compound	space group	experiment	functional	least direct gap by evGW0 [eV]
chalcopyrite magnesium silicon arsenide	-	optical gap = 1.83 eV (at an unstated temperature)	evGW0 from r2SCAN	2.17
CsYZnTe3	Cmcm, no. 63	-	evGW0 from r2SCAN	2.95
AgMg2AlSe4	I-42m, no. 121	-	evGW0 from r2SCAN	3.70
CsCuO2	Cmcm, no. 63	-	evGW0 from r2SCAN	4.16